DFT results

We ran PBE0@PBE on SnCdTl2Te4 in #121 (ε_[110] = +1.5%, uniaxial) and found that its computed smallest valence-to-conduction band gap at the same k-point is 1.698 eV.
When Pb6S5Se in #164 (ε_biax = +4.5% in the (0001) plane, all other strains zero) is calculated with DFT (PBE), the computed smallest valence-to-conduction band gap at the same k-point is 0.677 eV.
When HgCu2SiS4 in #82 is calculated with DFT (PBEsol), the computed smallest valence-to-conduction band gap at the same k-point is 0.531 eV.
When HgPbTe2 in #160 (under biaxial strain of +1.2% in the (0001) plane) is calculated with HSE06@PBE, the computed smallest valence-to-conduction band gap at the same k-point is 1.133 eV.
We ran HSE06@PBE on SnC2O6 in #5 and found that its computed smallest valence-to-conduction band gap at the same k-point is 5.196 eV.
We ran HSE06@PBE on alpha-AlF3 in R-3c (+0.75% shear strain between [1-100] and [11-20]) and found that its computed smallest valence-to-conduction band gap at the same k-point is 10.24 eV. As measured, unstrained AlF3 (R-3c) has a band gap of 11.0 eV (approximate value).
When YInSc4Al2N8 in Cm (on the lattice of YInGa4Al2N8) is calculated with RPBE, the computed smallest valence-to-conduction band gap at the same k-point is 2.824 eV.
When cubic ZnRbF3 ([110], [001] shear strain component = +1.5%) is calculated with HSE06@PBE, the computed smallest valence-to-conduction band gap at the same k-point is 7.440 eV.
We ran DFT (PBEsol) on PtCs2 in #194 and found that its computed smallest valence-to-conduction band gap at the same k-point is 1.830 eV.
We ran GFN1-xTB (tight binding) on SnGeSi6 in Cm (remark: doubtful: the gap is so narrow that the bands may be crossed or inverted) and found that its computed smallest valence-to-conduction band gap at the same k-point is 0.351 eV.
We ran GW (G₀W₀@PBE) on Ga2PAs in #6 and found that its computed smallest valence-to-conduction band gap at the same k-point is 1.846 eV. When GaP0.5As0.5 (alloy, F-43m) is measured, the smallest direct gap is 2.04 eV (polycrystal, 1e+17 carriers per cm³, 300 K, electroreflectance).
When 2H-SnS2 in P-3m1 is calculated with GW (G₀W₀@LDA), the computed smallest valence-to-conduction band gap at the same k-point is 2.538 eV. In experiments on SnS2 (P-3m1), the smallest direct gap is 2.88 eV (CdI2 type, single crystal, forbidden direct transitions, optical absorption).
We ran DFT (r2SCAN) on Al6PAs2Sb3 in P3m1 (+2.25% biaxial strain in the (0001) plane) and found that its computed smallest valence-to-conduction band gap at the same k-point is 0.726 eV.
When Zn5Se2Te3 in #160 (ε_biax = +2% in the (10-10) plane, all other strains zero) is calculated with DFT (PBE), the computed smallest valence-to-conduction band gap at the same k-point is 0.325 eV.
We ran DFT (r2SCAN) on In2PAs in P-4m2 and found that its computed smallest valence-to-conduction band gap at the same k-point is 0.526 eV.
We ran HSE06@PBE on ilmenite-type MgGeO3 (under an applied pressure of 3 GPa) and found that its computed smallest valence-to-conduction band gap at the same k-point is 5.989 eV. In the lab, MgGeO3 (Pbca) at ambient pressure shows an optical gap of 5.68 eV (polycrystal, 295 K, diffuse reflectance).